First-principles data

rVV10 predicts that MoTaS₄ (P-6m2) has a calculated bandgap of 0.00 eV.

GGA-PBEsol gives a freestanding sheet of germanium selenide (+1.5% uniaxial strain along a shortest lattice vector) a calculated bandgap of 0.90 eV.

r²SCAN predicts that PbHgSSe (Pmm2) has a calculated bandgap of 0.53 eV.

GW (G0W0@PBEsol) predicts that rutile titanium dioxide (-1% biaxial strain in the (001) plane) has a calculated bandgap of 3.21 eV. As measured, unstrained TiO2 (rutile, P42/mnm) has a band gap of 3.0 eV.

r²SCAN gives KScZr₂O₆ (Amm2) (on the lattice of KScRu2O6) a calculated bandgap of 4.16 eV.

PBE0 gives Mg₂HfO₄ (Imma) a calculated bandgap of 6.69 eV.

GGA-PBEsol gives Si₂GeSn (R3m) (-1.5% uniaxial strain along [11-20], other dimensions held) a calculated bandgap of 0.00 eV.

HSE gives Cs₃CuO (P6₃/mmc) a calculated bandgap of 2.43 eV.

GGA-PBE gives Bi2TiAlO6 (I4/m) a calculated bandgap of 0.00 eV.

HSE gives SnSi₅Ge₆ (Cm) a calculated bandgap of 0.84 eV.

GGA-PBE predicts that LiMnF₃ (R-3) (remark: not the ground state) has a calculated bandgap of 2.48 eV.

GGA-PBE predicts that Mg₂PCl (R3m) has a calculated bandgap of 0.27 eV.

PBE0@PBE gives Cd₃SeTe₂ (P3m1) (-0.5% uniaxial strain along [1-100]) a calculated bandgap of 1.59 eV.

PBE0@PBE gives Ga₄Al₂P₅As (Pmm2) (-1% uniaxial strain along [010]) a calculated bandgap of 2.66 eV.

r²SCAN predicts that Mg₄V₂O₉ (P-3c1) has a calculated bandgap of 2.27 eV.

GGA-PBE predicts that bismuth tantalate (Cmc2₁) has a calculated bandgap of 2.50 eV. Experiment gives BiTaO4 (phase not stated) a band gap of 2.7 eV.

GGA-PBE predicts that NbVO₅ (Cm) has a calculated bandgap of 1.66 eV.

HSE predicts that TlAlPAs (Pmm2) has a calculated bandgap of 0.85 eV.

vdW-DF-cx predicts that Ruddlesden-Popper strontium orthotitanate (I4/mmm) has a calculated bandgap of 2.00 eV. In experiments on it, the band gap is 3.46 eV (K2MgF4-type layered perovskite, powder, diffuse reflectance spectroscopy).

HSE06@PBE gives vacancy-ordered double perovskite Cs2PbCl6 (Fm-3m) (+2.25% uniaxial strain along [111], other dimensions held) a calculated bandgap of 2.58 eV.

PBE0 gives TlInTe₅ (I-4) (I-4 order with 100% unlike pairs) a calculated bandgap of 1.38 eV.

HSE06@PBE gives GaAl2N3 (P3m1) (+1.5% biaxial strain in the (10-10) plane) a calculated bandgap of 4.04 eV. As measured, GaAl2N3 (alloy, P63mc) has a band gap of 4.87 eV (film, optical transmittance and reflectance).

GW (G0W0@PBE) predicts that CuAsPCl (P3m1) (on the lattice of CuSbPCl) (remark: doubtful: the step to a band edge, which was taken from another method's bands, may not hold here) has a calculated bandgap of 0.48 eV.

DFT-LDA gives HfTaGe2 (P4/mmm) a calculated bandgap of 0.00 eV.